Calculated properties

compound, space group, system, theory, remark, atomic volume [Å3/atom], lab value
rhombohedral In2GaAl2P5, "R3m, rhombohedral", -, r2SCAN, -, 22, -
tetragonal Rb2HgF4, "I4/mmm, tetragonal", -, PET-OMAD-S (machine-learned potential), -, 21, -
tetragonal W2TeO9, "P4/mmm, tetragonal", -, PBEsol, -, 14, -
orthorhombic ZrGeO4, "Cmmm, orthorhombic", -, rigid-ion Morse (force field), -, 11, ZrGeO4 (I41/a): volume = 10.41 Å³/atom (diffraction)
rhombohedral MgSnO3, "R32, rhombohedral", uniaxial strain ε = -2.4% along [11-20], rigid-ion Morse (force field), -, 11, -
rhombohedral Hf3TiN4, "R-3m, rhombohedral", -, PBEsol, -, 11, -
hexagonal ScTaInC, "P63mc, hexagonal", (0001) plane strained biaxially by +0.8%, PBEsol, -, 16, -
monoclinic MnCoSb2As2, "Pm, monoclinic", 4 GPa, PBE, -, 18, -
tetragonal Ag2Cu2PF, "P4mm, tetragonal", 10 GPa, CHGNet 0.3.0 (machine-learned potential), doubtful: it relaxed to a cell whose proportions differ from the given one's by over 8%, 13, -
orthorhombic In3GaTe2Se2, "F222, orthorhombic", 4.5 GPa, PBEsol, -, 24, -
L12 NbRu3, -, 10 GPa, r²SCAN+rVV10, -, 14, -
hexagonal BaPbV2Se6, "P-6m2, hexagonal", 2 GPa, PBE, -, 24, -
sinoite (Si2N2O), -, (001) plane strained biaxially by -3%, PET-MAD-S 1.6 (machine-learned potential), -, 11, unstrained Si2N2O (Cmc21): volume = 11.76 Å³/atom (diffraction)
tetragonal Co2Cu2Al, "I4/mmm, tetragonal", -, EAM (force field), -, 12, -
trigonal Pt2Pd3Ge2Sn3, "P3m1, trigonal", 2 GPa, r2SCAN, -, 20, -
monoclinic In8P5As3, "Pm, monoclinic", -, LDA, -, 26, -
cubic CsTlBr3, "Fm-3m, cubic", -, PET-OMat-S (machine-learned potential), -, 42, -
orthorhombic CsSnI2Br, "Imma, orthorhombic", Imma configuration, SevenNet-0+D3(BJ) (machine-learned potential), -, 44, -
tetragonal LiAlZr2O6, "P4/mmm, tetragonal", -, SevenNet-0 (machine-learned potential), -, 14, -
cubic Y2RuMnO6, "Fm-3m, cubic", -, LDA, -, 11, -
trigonal NiCu7In4, "P-3m1, trigonal", -, PBEsol, -, 14, -
cubic Ru3HgC, "Pm-3m, cubic", uniaxial strain ε = -2% along [110], rev-vdW-DF2, doubtful, 14, -
orthorhombic Hf2ZrSiO8, "Amm2, orthorhombic", -, MACE-MPA-0 (machine-learned potential), -, 11, -
trigonal SnSSe, "P3m1, trigonal", -, LDA, -, 24, -
monoclinic YScIn2N4, "Cm, monoclinic", (100) plane strained biaxially by -1%, r2SCAN, -, 13, -
trigonal GaAlP2, "P3m1, trigonal", 10 GPa, LDA, -, 18, -
Fe2CoPt2Ni3, Pmm2, -, PET-OMat-S (machine-learned potential), -, 12, -
Sc2InAlN4, P3m1, -, LDA, -, 13, -
orthorhombic BaSrF2Cl2, "Imma, orthorhombic", uniaxial strain ε = +1% along [010], PET-MAD-S 1.6 (machine-learned potential), -, 22, -
L10 IrNb, -, -, PBE, -, 16, volume = 15.65 Å³/atom (diffraction)
cubic SnSi3C4, "P-43m, cubic", uniaxial strain ε = +1% along [111], PBEsol, -, 12, -
hexagonal W3Mo5N8, "P-6m2, hexagonal", 2 GPa, PBEsol, -, 10, -